Simulation summary

Calculations on a (0 1 0)-oriented Ti2HgBr4 surface [C2/m, No. 12] (3.4 Å slab) with HISS yield a computed minimum direct band gap of 2.090 eV.
With WC, we obtain for a (1 1 0)-oriented tetragonal AgInSe2 surface (10.7 Å slab) a computed minimum direct band gap of 0.939 eV. Experimentally, bulk AgInSe2 (I-42d) has a band gap of 1.2 eV.
With HSE06, we obtain for CaHgO2 [R-3m, No. 166] a computed minimum direct band gap of 4.303 eV.
With optPBE-vdW, we obtain for a (0 1 0)-oriented InGa2As2Sb surface [Cm, No. 8] (4.2 Å slab) a computed minimum direct band gap of 1.600 eV.
With HSE06, we obtain for a (1 0 0)-oriented In4AlPSb4 surface [Imm2, No. 44] (4.4 Å slab) a computed minimum direct band gap of 1.873 eV.
With GW (G0W0 from r²SCAN), we obtain for a (1 0 0)-oriented ZnTa2O6 surface [P42/mnm, No. 136] (7.1 Å slab) a computed minimum direct band gap of 5.984 eV. As measured, bulk ZnTa2O6 (Pbcn) has a band gap of 4.36 eV.
With HISS, we obtain for a slab model of the (11-20) surface of Rb2K2BeAs2 (around 8 Å in thickness, indices relative to the ordered structure's axes, outermost Be exchanged for Zn) a computed minimum direct band gap of 0.915 eV.
Calculations on a (10-10)-oriented TiSiO4 surface [P63mc, No. 186] (4.8 Å slab) with mTASK yield a computed minimum direct band gap of 2.329 eV.
Calculations on InAl4As4Sb [R3m] with rev-vdW-DF2 yield a computed minimum direct band gap of 0.531 eV.
Calculations on a slab model of the (100) surface of HgTlCl (around 9 Å in thickness, indices relative to the ordered structure's axes, outermost Cl exchanged for Br) with PBEsol yield a computed minimum direct band gap of 1.718 eV.
Calculations on the (010) surface of Y2ScGaN4 [C2/m] (6.5 Å film) with HISS+SOC yield a computed minimum direct band gap of 2.386 eV.
With HSE06, we obtain for Cd2P3I [C2/c, No. 15] a computed minimum direct band gap of 2.316 eV. As measured, Cd2P3I (Cc) has a band gap of 1.83 eV.